Relaxed structures from a DFT study of B on F's site in CaF2 (Fm-3m)

They can include metastable forms and reference structures, such as a clean host or a free molecule. Learned potentials proposed many of the starting structures, and made any amorphous part.

A periodic cell (BCa20F39, charge -2, atomic moments summing to 1 μB), relaxed in r2SCAN with forces of up to 0.20 eV/Å left:
60
Lattice="-2.7192 5.4383 8.1575 8.1575 5.4383 2.7192 -8.1575 5.4383 -2.7192" pbc="T T T"
B -6.809 6.863 -1.375
Ca -2.719 2.727 0.001
Ca -5.424 5.466 0.016
Ca -2.714 8.166 -0.006
F -1.387 4.122 1.346
F -1.35 6.802 1.303
F -4.054 4.037 1.403
F 4.102 4.115 1.368
F 1.363 4.291 1.362
F -4.036 6.803 1.393
F 1.36 6.824 1.357
F 4.072 6.801 1.409
F 1.361 9.391 1.357
F -4.073 9.516 1.372
F -1.385 9.511 1.357
F -6.788 6.764 1.62
Ca 0.007 2.729 2.689
Ca -2.714 5.44 2.706
Ca 2.71 5.434 2.73
Ca -5.433 8.154 2.72
Ca -0.005 8.175 2.689
Ca -2.737 10.868 2.734
F -1.381 6.82 3.961
F -1.388 4.114 4.09
F 1.37 4.088 4.107
F -4.08 6.785 4.076
F 1.311 6.802 4.067
F 3.966 6.784 4.112
F 6.528 6.78 4.09
F -9.504 9.489 4.057
F -6.787 9.518 4.076
F -4.08 9.507 4.078
F -1.37 9.519 4.076
F 1.347 9.488 4.094
F -4.079 12.245 4.078
F -1.378 12.232 4.1
Ca 0.012 5.423 5.414
Ca -2.723 8.154 5.435
Ca 2.697 8.158 5.44
Ca -5.422 10.869 5.423
Ca -0.009 10.867 5.45
Ca -2.697 13.597 5.433
F -1.36 6.761 6.521
F -4.125 6.801 6.754
F 1.379 6.791 6.773
F -6.77 9.508 6.795
F -4.083 9.518 6.78
F -1.365 9.532 6.759
F 4.078 9.517 6.796
F 1.385 9.552 6.778
F -6.536 12.219 6.789
F -3.969 12.223 6.764
F -1.313 12.24 6.803
F 1.379 12.257 6.907
Ca -2.736 5.472 8.131
Ca -2.705 10.867 8.143
Ca -0.018 8.166 8.171
Ca 2.71 10.875 8.164
Ca 0.004 13.612 8.18
F 4.054 9.479 9.468

A periodic cell (BCa20F39, charge -3, atomic moments summing to 0.5 μB), relaxed in r2SCAN with forces of up to 0.13 eV/Å left:
60
Lattice="-2.7192 5.4383 8.1575 8.1575 5.4383 2.7192 -8.1575 5.4383 -2.7192" pbc="T T T"
B -7.263 6.179 -1.138
Ca -2.792 2.646 -0.05
Ca -5.293 5.34 0.006
Ca -0.044 5.4 0.003
Ca -2.808 8.164 0.002
F -1.651 6.487 1.088
F 1.079 6.888 1.301
F -1.358 3.842 1.362
F 3.959 4.06 1.402
F 1.35 4.227 1.426
F -4.221 6.859 1.394
F -4.153 9.561 1.374
F -3.937 4.093 1.453
F -1.469 9.069 1.506
F -6.985 7.099 1.739
F 2.506 8.5 2.469
Ca -2.497 10.881 2.508
Ca -2.716 5.492 2.722
Ca 0.084 2.755 2.803
Ca 2.717 5.607 2.766
Ca -5.439 8.269 2.775
Ca 0.256 8.51 2.787
F 5.791 5.792 2.982
F -1.303 6.938 3.903
F -4.046 6.88 4.004
F -9.551 9.506 4.027
F -4.005 9.653 4.015
F -1.478 12.332 4.044
F -1.386 4.196 4.108
F 1.379 4.261 4.112
F -6.823 9.604 4.072
F -4.123 12.356 4.09
F 1.317 6.911 4.182
F 4.033 6.892 4.246
F -1.283 9.658 4.155
F 1.451 9.775 4.368
Ca -2.681 8.274 5.325
Ca -0.006 5.522 5.431
Ca -5.384 10.957 5.384
Ca -2.726 13.608 5.406
Ca 2.705 8.254 5.485
Ca -0.004 10.992 5.558
F -4.126 6.988 6.51
F -1.427 6.85 6.576
F -6.56 9.56 6.682
F -4.021 9.562 6.739
F -4.004 12.243 6.731
F 1.313 6.859 6.828
F -1.353 9.528 6.839
F 4.059 9.635 6.83
F -6.686 12.231 6.791
F -1.351 12.299 6.84
F 1.315 9.552 6.916
F 1.382 12.343 6.96
Ca -2.911 5.487 7.83
Ca 2.624 10.886 8.234
Ca -0.194 7.99 8.314
Ca -0.053 13.746 8.3
F 3.97 9.393 9.402
F 1.257 12.22 9.463
